Calculated properties

PET-OMat-S (machine-learned potential) run on PtMn3 [#221], +1% biaxial strain in the (110) plane finished: energy relative to the unstrained structure = 3.354 meV/atom, half-trace of the in-plane stress tensor (compression negative) = 4.015 GPa
MS-PBEl run on rubidium hydrosulfide [#63], at 3 GPa (remark: doubtful: it relaxed to a cell whose proportions differ from the given one's by over 8%) finished: volume per atom = 23.4 Å3/atom
PBEsol+U run on MoFr2OI5 [#107], -4.5% uniaxial strain along [110] (remark: not the ground state) finished: calculated band gap = 1.55 eV
r2SCAN run on Ca2NI [P63/mmc], +3% biaxial strain in the (10-10) plane, other dimensions held finished: lowest zone-center optical phonon frequency (negative if imaginary) = 44.56 cm-1, average ε∞ = 5.051, n_avg (long-wavelength limit, mean over directions) = 2.248
r2SCAN run on Nb4C3 [#12] finished: theoretical density = 7.697 g/cc, mean nearest-neighbour distance = 2.167 Å, cell parameter a = 11.56 Å, b = 3.140 Å, c-axis lattice parameter = 5.458 Å, cell angle beta (conventional cell) = 117.4 °
PBEsol+D3(BJ) run on HgLi2SiSe4 [#121] finished: volume per atom = 22.7 Å3/atom
r2SCAN run on CuC2N2S2 [C2/m] finished: N(E) within ~0.2 eV of EF = 0.134 states/eV per atom, degree of spin polarisation around EF = -99.46 %, highest spin moment of any atom = 0.537 Bohr magnetons; vs measured: CuC2N2S2 (P-1): ordered moment 0.3 μB (for Cu, at 1.4 K, by neutron diffraction, on a powder)
r2SCAN-L run on CuPdBa2P2 [#187] finished: calculated band gap = 0.00 eV
MACE-MPA-0+D3(BJ) (machine-learned potential) run on AlCl2I [C2/m], on the lattice of GaCl2I (remark: without LO-TO splitting) finished: ω_max(Γ) = 532 cm-1
PBEsol run on La2Sr [#139] finished: ΔHf = 0.08 eV per atom
PBEsol+D3(BJ) run on CsLi2P [R-3m] finished: hole effective mass mh* harmonically averaged over directions = 0.426 m₀, GH = 18.69 GPa, VRH-averaged elastic modulus E = 45.02 GPa, C11 = 79.01 GPa, C12 = 11.07 GPa
LC-ωPBE run on GaCu2BS4 [#82], +4.5% uniaxial strain along [100] finished: calculated min. direct gap = 7.680 eV, energy relative to the unstrained structure = 9.874 meV/atom, axial stress under uniaxial loading (tensile positive) = 4.520 GPa